Sn2CuPt [Pnnm], +1.5% biaxial strain in the (001) plane by PBE -> density of states within about 0.2 eV of the Fermi energy 0.389 states/eV per atom, strain energy 3.371 meV atom⁻¹
FePO4 [Cmcm] by r2SCAN -> largest atomic spin magnetic moment 4.183 μ_B [measured: FePO4 (Pnma): ordered moment = 4.15 μB (for Fe, at 2 K, by neutron diffraction, on a powder)]
SnSiO4 [F-43m], at 1.5 GPa by PET-OMat-S (machine-learned potential) -> atomic volume 22.4 Å³/atom
Hf2SnGeO8 [C2/m] by HSE06@PBE -> calculated E_gap 3.22 eV
GaMnLi2F7 [Imma] by PBE+U -> largest atomic spin magnetic moment 4.670 μ_B
ordered Al0.5InGa0.5O3 [P-6m2] by rVV10 -> electron effective mass 0.21 m0
ordered Mg0.75Zn0.25O [Pm-3m] by PBEsol -> lattice constant a 4.228 Å, crystallographic density Dx 4.444 g/cc, mean nearest-neighbour (NN) spacing 2.114 Å
Hf4Sr2PbBaO12 [I4/mmm], +0.5% biaxial strain in the (001) plane by PBE0@PBE -> calculated E_gap 5.77 eV
NbO2 [I4_1/a] by AM05 (remark: doubtful: it includes the strain energy of another functional's geometry) -> heat of formation -2.51 eV per atom [measured: NbO2 (deformed rutile, I41/a): formation enthalpy = -190.4 kcal/mol (298.15 K, third-law analysis of data at 1673-1823 K, H2 reduction equilibrium)]
Bi2Te3 [R-3m] by PBE+D3(BJ) -> bulk modulus B0 38 GPa [measured: bulk modulus = 28.1 GPa (powder, equation-of-state fit below 3.2 GPa)]
TaSi3C2Ge2 [P3m1] by SCAN -> density of states within about 0.2 eV of the Fermi energy 0.341 states/eV per atom
ordered GeS0.5Se0.5 [Pmn2_1], at 4.5 GPa by rVV10 -> maximum first-shell bond length around sulfur 2.499 Å, volumetric change -10.60 %